NbSnS2Se2 (space group P3m1, No. 156) by PBE+D3(BJ) (remark: without LO-TO splitting) → highest zone-center phonon 345 cm⁻¹
Ti2N2O (space group Cmc21) by SevenNet-0+D3(BJ) (machine-learned potential) (remark: without LO-TO splitting) → highest zone-center phonon 739 cm⁻¹
MoSe2, freestanding sheet by DFT (PBEsol) (remark: without LO-TO splitting) → highest zone-center phonon 356 cm⁻¹
GeSi2 (space group Imm2, No. 44), external pressure of 0.5 GPa by GFN1-xTB (tight binding) (remark: without LO-TO splitting) → highest zone-center phonon 439 cm⁻¹
InCuF4 (space group R-3m, No. 166) by SevenNet-0 (machine-learned potential) (remark: without LO-TO splitting) → highest zone-center phonon 380 cm⁻¹
WMgO4 (space group I41/amd, No. 141) by DFT (PBEsol) (remark: without LO-TO splitting) → highest zone-center phonon 980 cm⁻¹; vs lab value: WMgO4 (P2/c): highest zone-centre phonon 917 cm⁻¹ (Raman spectroscopy)
Ga4C3 (space group R-3m) by PET-OMAD-S (machine-learned potential) (remark: without LO-TO splitting) → highest zone-center phonon 663 cm⁻¹
SnTiCa2O6 (space group P4/mmm, No. 123), cell parameters taken from Pb2TiSnO6 by DFT (PBE) (remark: without LO-TO splitting) → highest zone-center phonon 718 cm⁻¹
PbZrBa2O6 (space group Fm-3m, No. 225) by optB88-vdW (remark: without LO-TO splitting) → highest zone-center phonon 733 cm⁻¹
Si-XII, external pressure of 5 GPa by SCC-DFTB (tight binding) (remark: without LO-TO splitting) → highest zone-center phonon 504 cm⁻¹; vs lab value: Si (Fd-3m) at ambient pressure: highest zone-centre phonon 520 cm⁻¹ (Raman scattering)
TaSi5C3Ge3 (space group Cm, No. 8) by SevenNet-0 (machine-learned potential) (remark: without LO-TO splitting) → highest zone-center phonon 760 cm⁻¹
ordered Ge0.25Si0.75 (space group Pmc21, No. 26), shear strain of +4.5% between the [001] and [100] directions by r2SCAN meta-GGA (remark: without LO-TO splitting) → highest zone-center phonon 496 cm⁻¹; vs lab value: Ge0.25Si0.75 (diamond-type random alloy, Fd-3m): highest zone-centre phonon 502 cm⁻¹ (film, 300 K, Raman scattering)
SiS2 (space group P6222, No. 180) by PBE+D3(BJ) (remark: without LO-TO splitting) → highest zone-center phonon 579 cm⁻¹; vs lab value: SiS2 (bulk chain structure of edge-sharing tetrahedra, Ibam): highest zone-centre phonon 630 cm⁻¹ (Raman)
hcp Au, (11-20) in-plane biaxial strain of -0.5% by optB88-vdW (remark: without LO-TO splitting) → highest zone-center phonon 147 cm⁻¹
V2MgO6 (space group C2/m, No. 12), external pressure of 10 GPa by DFT (PBE) (remark: without LO-TO splitting) → highest zone-center phonon 1010 cm⁻¹; vs lab value: V2MgO6 (monoclinic brannerite-type, C2/m) at ambient pressure: highest zone-centre phonon 922 cm⁻¹ (powder, 300 K, Raman)
B2 CoBe by MACE-MPA-0 (machine-learned potential) (remark: without LO-TO splitting) → highest zone-center phonon 447 cm⁻¹
SbAsP2 (space group P1, No. 1) by PBE+D3(BJ) (remark: without LO-TO splitting) → highest zone-center phonon 337 cm⁻¹
ordered Si0.5Ge0.5 (space group Imm2, No. 44), (001) in-plane biaxial strain of +1% by Tersoff (force field) (remark: without LO-TO splitting) → highest zone-center phonon 497 cm⁻¹; vs lab value: Si0.5Ge0.5 (diamond-type random alloy, Fd-3m): highest zone-centre phonon 490 cm⁻¹ (film, 300 K, Raman scattering)
2H-SiC (space group P63mc, No. 186), (0001) in-plane biaxial strain of -0.75% by CHGNet 0.3.0 (machine-learned potential) (remark: without LO-TO splitting) → highest zone-center phonon 633 cm⁻¹; vs lab value: unstrained SiC (3-layer polytype, F-43m): highest zone-centre phonon 795 cm⁻¹ (Raman)
rock-salt LaP, +3% (001) biaxial strain, out-of-plane dimension fixed by DFT (PBEsol) (remark: without LO-TO splitting) → highest zone-center phonon 184 cm⁻¹
Ga3SbN4 (space group Cm, No. 8) by DFT (PBEsol) (remark: without LO-TO splitting) → highest zone-center phonon 699 cm⁻¹
tetragonal SnP, (001) in-plane biaxial strain of -3% by PET-MAD-S 1.6 (machine-learned potential) (remark: without LO-TO splitting) → highest zone-center phonon 289 cm⁻¹
MoTiS4 (space group P2/m, No. 10) by GFN1-xTB (tight binding) (remark: doubtful: it relaxed to a cell whose proportions differ from the given one's by over 8%; without LO-TO splitting) → highest zone-center phonon 333 cm⁻¹
MgZr (space group P-6m2) by PET-MAD-S 1.6 (machine-learned potential) (remark: without LO-TO splitting) → highest zone-center phonon 237 cm⁻¹
monoclinic InSe (space group C2/m, No. 12) by PBE+D3(BJ) (remark: without LO-TO splitting) → highest zone-center phonon 212 cm⁻¹; vs lab value: InSe (gamma (layered), R3m): highest zone-centre phonon 227 cm⁻¹ (Raman)
TiZrPbSrO6 (space group Pmm2, No. 25), cell parameters taken from BaSrZrTiO6 by DFT (PBEsol) (remark: without LO-TO splitting) → highest zone-center phonon 760 cm⁻¹
ordered CdSe0.5S0.5 (space group Pmn21, No. 31), (001) in-plane biaxial strain of +1.5% by DFT (PBE) (remark: without LO-TO splitting) → highest zone-center phonon 260 cm⁻¹
MnLi2N2 (space group P-3m1, No. 164), [1-100] axis strained uniaxially by -1.5% by DFT (PBEsol) (remark: without LO-TO splitting) → highest zone-center phonon 683 cm⁻¹
SnCuO2, freestanding sheet, both in-plane lattice constants changed by +0.8% by RPBE (remark: without LO-TO splitting) → highest zone-center phonon 482 cm⁻¹
GaAuScLu (space group F-43m, No. 216) by PET-OMat-S (machine-learned potential) (remark: without LO-TO splitting) → highest zone-center phonon 166 cm⁻¹
Co2P (space group Fm-3m, No. 225) by PET-OMat-S (machine-learned potential) (remark: without LO-TO splitting) → highest zone-center phonon 400 cm⁻¹
AlGaNP (space group P3m1, No. 156), [11-20] axis strained uniaxially by +2.4% by PET-OMat-S (machine-learned potential) (remark: without LO-TO splitting) → highest zone-center phonon 644 cm⁻¹